LiBr·H$_2$O (Cmcm, orthorhombic) / r²SCAN / cell volume per atom: 13 Å3/atom [experiment: volume 12.80 Å³/atom (diffraction)]
KLiBeF4 (P63) / r²SCAN / mean on-site force constant Φ$_{ii}$ of K: 34 N/m / mean on-site force constant Φ$_{ii}$ of Li: 97 N/m / mean on-site force constant Φ$_{ii}$ of Be: 314 N/m / mean on-site force constant Φ$_{ii}$ of F: 136 N/m
Sc$_2$Se$_2$S (C2/m, monoclinic), at 600 K / r²SCAN / κ$_L$: 2.2 W m⁻¹ K⁻¹ / lattice thermal conductivity without isotope scattering: 2.2 W m⁻¹ K⁻¹ / κ$_{ph}$ with boundary scattering for 100 nm grains: 1.8 W m⁻¹ K⁻¹ / lattice thermal diffusivity: 1.3 mm²/s / volumetric heat capacity at constant volume: 1.75 MJ/(m³ K) / heat-capacity-weighted anharmonic linewidth-to-frequency ratio in percent: 3.6
silver indium disulfide (R-3m, rhombohedral) / r²SCAN / Ag RMS displacement per axis at 0 K: 0.052 angstrom / In RMS displacement per axis at 0 K: 0.040 angstrom / S RMS displacement per axis at 0 K: 0.055 angstrom
LaScSe$_3$ (Pnma, orthorhombic), at 600 K / r2SCAN+rVV10 / frequency at 50% cumulative lattice thermal conductivity for 100 nm grains: 60 1/cm / frequency at 90% cumulative lattice thermal conductivity for 100 nm grains: 159 1/cm
Sn$_3$As$_4$ (P-43m, cubic) / r2SCAN and r2SCAN+rVV10 / largest electro-optic tensor element r$_{ij}$: 5.06 pm/V / (n³r)_max: 298 pm/V / largest n³r divided by the dielectric constant along the field: 17.3 pm/V / refractive index n: 3.892
CaPtIn$_2$ (Cmcm, orthorhombic) / r²SCAN / phonon cutoff frequency: 204 1/cm / DOS-weighted average phonon frequency ω$_{av}$: 118 1/cm / first-moment Debye temperature: 226 K / width of the widest forbidden frequency range between phonon bands: 0 1/cm / E$_{ZPE}$: 21.9 meV atom⁻¹ / mass-specific isochoric heat capacity at 298 K: 0.208 J/(g K)
molybdic oxide-II, hole-type charge carriers / HSE06 with spin–orbit coupling / 600 K Seebeck coefficient when doped to 1e+18 carriers per cubic centimeter: 739 uV/K / 600 K Seebeck coefficient when doped to 1e+19 carriers per cubic centimeter: 541 uV/K / 600 K Seebeck coefficient when doped to 1e+20 carriers per cubic centimeter: 342 uV/K / 600 K Seebeck coefficient when doped to 1e+21 carriers per cubic centimeter: 148 uV/K
MgZn$_3$S$_4$ (Pm, monoclinic), at 600 K / r²SCAN / frequency at 50% cumulative lattice thermal conductivity for 100 nm grains: 61 1/cm / frequency at 90% cumulative lattice thermal conductivity for 100 nm grains: 127 1/cm
dolomite-type MgSn(BO$_3$)$_2$, hole-type charge carriers / HSE06 with spin–orbit coupling / 600 K Seebeck coefficient when doped to 1e+18 carriers per cubic centimeter: 875 uV/K / 600 K Seebeck coefficient when doped to 1e+19 carriers per cubic centimeter: 677 uV/K / 600 K Seebeck coefficient when doped to 1e+20 carriers per cubic centimeter: 478 uV/K / 600 K Seebeck coefficient when doped to 1e+21 carriers per cubic centimeter: 280 uV/K
brownmillerite Sr2In2O5 (Ima2) / r²SCAN (remark: signs depend on the cell's orientation) / SHG coefficient d$_{31}$: -2.15 pm/V / SHG coefficient d$_{32}$: -0.55 pm/V / SHG coefficient d$_{33}$: -0.20 pm/V
Ba$_2$SrSc$_2$O$_6$ (I4/mmm, tetragonal) / r²SCAN / average vibrational frequency of the barium atoms: 102 1/cm / average vibrational frequency of the strontium atoms: 144 1/cm / average vibrational frequency of the scandium atoms: 310 1/cm / average vibrational frequency of the oxygen atoms: 345 1/cm
Ba$_2$NdMoO$_6$ (P-1, triclinic) / r2SCAN+U and HSE06 / electronic dielectric constant: 4.58 / ionic dielectric constant ε$_{ion}$: 34.9 / refractive index n: 2.14 / n$_{max}$ − n$_{min}$: 0.032 / sub-bandgap reflectance: 0.132 / α$_e$: 20.4 Å³ per formula unit
TmBi (Fm-3m) / r²SCAN / relative increase in electrical resistivity with temperature at 300 K: 0.35 % per K / resistivity ρ at T = 77 K: 5.1 μΩ-cm / 300 K resistivity of a 8 nm line along the most conductive of the three axes: 95 μΩ-cm / current-weighted MFP at 300 K: 29 nm / Drude lifetime τ$_D$ at T = 300 K: 38 fs / carrier thermal conductivity at 300 K according to the Wiedemann–Franz law: 28 W m⁻¹ K⁻¹
K$_2$CoSe$_2$ (Ibam, orthorhombic) / r2SCAN+rVV10 / mean on-site force constant Φ$_{ii}$ of K: 32 N/m / mean on-site force constant Φ$_{ii}$ of Co: 113 N/m / mean on-site force constant Φ$_{ii}$ of Se: 85 N/m
Mg$_7$NiSi$_4$O$_{16}$ (P-1, triclinic), at 600 K / r2SCAN+U / 100 × F$_{cubic}$/F$_{harmonic}$ at classical thermal displacements: 19 / four-phonon share of heat-carrying phonon scattering in per cent: 8 / wave-like tunneling share of κ$_L$ in percent: 17
hexagonal elpasolite Cs$_2$NaAlF$_6$, at 300 K / r²SCAN / median mean free path of heat-carrying phonons: 24 nm / median group velocity v$_g$ of the heat carriers: 2.0 km s⁻¹ / median lifetime of heat-carrying phonons: 11 ps
BaPbSi$_2$O$_6$ (Cmcm, orthorhombic), conduction electrons / r2SCAN with spin–orbit coupling / 300 K Seebeck coefficient when doped to 1e+18 carriers per cubic centimeter: -637 uV/K / 300 K Seebeck coefficient when doped to 1e+19 carriers per cubic centimeter: -438 uV/K / 300 K Seebeck coefficient when doped to 1e+20 carriers per cubic centimeter: -242 uV/K / 300 K Seebeck coefficient when doped to 1e+21 carriers per cubic centimeter: -60 uV/K
dibarium germanate (Pnma, orthorhombic), at 300 K / r²SCAN / κ$_L$: 1.7 W m⁻¹ K⁻¹ / lattice thermal conductivity without isotope scattering: 1.7 W m⁻¹ K⁻¹ / κ$_{ph}$ with boundary scattering for 100 nm grains: 1.3 W m⁻¹ K⁻¹ / lattice thermal diffusivity: 0.97 mm²/s / volumetric heat capacity at constant volume: 1.72 MJ/(m³ K) / heat-capacity-weighted anharmonic linewidth-to-frequency ratio in percent: 3.7
CaZn$_3$O$_4$ (Cm, monoclinic) / r²SCAN / vibrational free energy at 50 K: 57 meV atom⁻¹ / vibrational free energy at 100 K: 55 meV atom⁻¹ / vibrational free energy at 200 K: 44 meV atom⁻¹ / vibrational free energy at 298 K: 24 meV atom⁻¹ / vibrational free energy at 600 K: -73 meV atom⁻¹ / vibrational free energy at 1000 K: -258 meV atom⁻¹
La$_3$FeAlS$_7$ (P6$_3$, hexagonal) / r²SCAN / phonon cutoff frequency: 492 1/cm / highest LO phonon frequency at Γ: 490 1/cm / DOS-weighted average phonon frequency ω$_{av}$: 197 1/cm / first-moment Debye temperature: 378 K / width of the widest forbidden frequency range between phonon bands: 66 1/cm / E$_{ZPE}$: 36.7 meV atom⁻¹
post-perovskite CaPtO$_3$ / r²SCAN / vibrational free energy at 50 K: 69 meV atom⁻¹ / vibrational free energy at 100 K: 68 meV atom⁻¹ / vibrational free energy at 200 K: 60 meV atom⁻¹ / vibrational free energy at 298 K: 45 meV atom⁻¹ / vibrational free energy at 600 K: -35 meV atom⁻¹ / vibrational free energy at 1000 K: -197 meV atom⁻¹
ordered inverse spinel magnesium orthostannate (P4$_1$22, tetragonal), magnesium 2p core state, reference: magnesium, in space group 194 / r²SCAN / core-level-to-VBM binding energy difference: 47.48 eV / core-level shift: -2.02 eV / core-level binding energy shift due to initial-state effects: -4.36 eV / final-state contribution to the CLS: 2.35 eV
lithium nitridoferrate(II) (P-1, triclinic) / r²SCAN / mean on-site force constant Φ$_{ii}$ of Li: 70 N/m / mean on-site force constant Φ$_{ii}$ of Fe: 285 N/m / mean on-site force constant Φ$_{ii}$ of N: 198 N/m